Within HSE06@PBE, ordered Mg₀.₅Zn₀.₅Te (R3m) is found to have a computed smallest direct gap of 2.186 eV. Within DFT-LDA, ilmenite-type SnZnO₃ (+3% biaxial strain in the (0001) plane) is found to have a computed smallest direct gap of 1.125 eV. In the lab, unstrained SnZnO3 (R-3) shows an optical gap of 3.7 eV (at an unstated temperature, by optical absorption). Within HSE06@PBE, AlInZn₂O₅ (P6₃/mmc) (+1% biaxial strain in the (0001) plane) is found to have a computed smallest direct gap of 3.460 eV. Within HSE06@PBE, InGaO₃ (R32) (-1.5% uniaxial strain along [0001]) is found to have a computed smallest direct gap of 3.455 eV. Measurements on unstrained InGaO3 (β-Ga2O3 type, C2/m) find a band gap of 3.3 eV (approximate).